Computed values

BaSrHf2O6 in Fm-3m
functional: LDA
shear modulus (Hill average): 113.1 GPa
Young's modulus (Hill average): 282.6 GPa
elastic constant C11: 390.9 GPa
elastic constant C12: 86.00 GPa
elastic constant C44: 92.51 GPa

CdZn3O4 in R3m
functional: MACE-MPA-0 (machine-learned potential)
lowest optical phonon at the zone centre (negative if imaginary): 45.19 cm⁻¹

MnSiSb2 in P3m1, +1.5% biaxial strain in the (0001) plane
functional: PBEsol
net moment: 0.87 μB/atom

ZnSn3O4 in P4mm
functional: optB88-vdW
mean electron mass: 0.50 m_e

CsCd4P3 in R-3m
functional: LDA
bulk modulus: 57 GPa

Al6TeSe3S2, sheet
functional: PBEsol
remark: doubtful
ionization energy: 5.92 eV

Al4TeSeS2 in P3m1
functional: PET-OMAD-S+D3(BJ) (machine-learned potential)
bulk modulus: 37 GPa

La2Al3Pb in Pmm2
functional: r²SCAN
density of states within about 0.2 eV of the Fermi level: 0.385 states/eV per atom

MgZn3O4 in P3m1, at 9 GPa
functional: PBEsol
change in volume: -5.566 %

33R-SiC
functional: PBEsol
mean electron mass: 0.49 m_e
experiment: SiC (alpha, wurtzite, P63mc): electron mass = 0.6 m_e (300 K)

tetragonal NaNbO3 in P4/mbm, +0.5% biaxial strain in the (100) plane
functional: PBEsol
volume: 11.9 Å³/atom
experiment: unstrained NaNbO3 (Pbcm): volume = 11.88 Å³/atom (diffraction)

InAuPdBi in F-43m
functional: r²SCAN+rVV10
volume: 21.1 Å³/atom

ZrTaGe2 in Pmm2
functional: PBEsol
volume: 17.7 Å³/atom

TiMo3CN3 in P3m1, +3.38% shear strain between [1-100] and [0001]
functional: r²SCAN
density of states within about 0.2 eV of the Fermi level: 0.310 states/eV per atom
energy relative to the unstrained cell: 8.406 meV/atom
shear stress: 7.895 GPa

NaLiAs2F12 in R-3m
functional: PET-MAD-S 1.6 (machine-learned potential)
volume: 14.6 Å³/atom

AgInW2O8 in P2/c
functional: PBEsol
calculated band gap: 1.88 eV
experiment: AgInW2O8 (P2/c): band gap = 3.12 eV (nanostructure, UV-vis diffuse reflectance)